According to DFT (r2SCAN), Mn3As2O8 (P-1) (remark: not the ground state) has a me* of 0.37 mₑ. According to LAK, TaMoN2 (Pmm2) (Pmm2 order with 33% unlike pairs) has a D(E) averaged from about 0.4 eV below to about 0.4 eV above EF of 0.399 states/eV per atom. At the DFT (r2SCAN) level, YCuCoGe2 (I-4m2) shows a D(E) averaged from about 0.2 eV below to about 0.2 eV above EF of 0.377 states/eV per atom, a spin polarization P close to the Fermi level of -23.05 % and a maximum spin magnetic moment on a single atom of 1.404 μ_B. According to DFT (LDA), Ta3B2 (P4/mbm) (+1.5% uniaxial strain along [100]) has a D(E) averaged from about 0.2 eV below to about 0.2 eV above EF of 0.279 states/eV per atom. According to DFT-PBEsol, CoIn2Si2 (C2/m) has a formation enthalpy of -0.02 eV per atom. According to DFT (r2SCAN), ZrW2CrN2 (P4mm) has a mass density of 12.43 g/cm3, an average nearest-neighbor distance ⟨dNN⟩ of 2.133 Å, an a-axis length of 3.072 Å, a lattice constant c of 7.634 Å and an avg. NN distance at the Zr site (5 neighbors) of 2.225 Å. At the PET-OMat-S+D3(BJ) (machine-learned potential) level, BiZnPTe (R-3m) (+1% biaxial strain in the (0001) plane) shows a strain-induced change in total energy of 1.327 meV/atom and a mean in-plane stress σ∥ (positive = tensile) of 0.728 GPa. According to DFT (LDA), Ru2Nb2C3 (C2/m) has a calculated bandgap energy of 0.00 eV. At the DFT-PBEsol level, ZrGeO4 (Cmmm) shows a V/N of 11.1 A^3/atom. As measured, ZrGeO4 (I41/a) has a volume of 10.41 Å³/atom (diffraction). According to hybrid DFT (HSE06), Pt2Ge2TeSe (P21) has a V/N of 19.4 A^3/atom. According to hybrid DFT (HSE06), Mg2PN3 (Cmc21) (-0.75% uniaxial strain along [001]) has a lowest photon energy hν with α ≥ 10 μm⁻¹ of 6.452 eV, a reflectance (589 nm) of 10.21 %, a refractive index at 589 nm of 1.939, an extinction coefficient at 589 nm of 0.000, a refractive index at 193 nm of 2.498 and an extinction coefficient at 193 nm of 0.141. At the DFT (r2SCAN) level, CaGe4O9 (C2) (+1% biaxial strain in the (010) plane) shows a strain-induced change in total energy of 1.546 meV/atom and a mean in-plane stress σ∥ (positive = tensile) of 2.329 GPa. At the MACE-MPA-0 (machine-learned potential) level, Sc2RuAlO6 (R-3) shows a minimum optical phonon frequency ω_min at the Γ point (imaginary modes negative) of 185.8 cm-1. According to DFT (r2SCAN), Pt5Zn3 (Cmmm) (-1% uniaxial strain along [001]) has a longest Pt–neighbour distance in the first coordination sphere of 2.820 Å and a strain averaged over the two transverse directions of 0.396 %. According to r²SCAN+SOC, Ta4MgC2As (P-6m2) has a V/N of 15.0 A^3/atom. At the DFT (LDA) level, α-Ta2C (-3% biaxial strain in the (10-10) plane) shows a D(E) averaged from about 0.2 eV below to about 0.2 eV above EF of 0.260 states/eV per atom.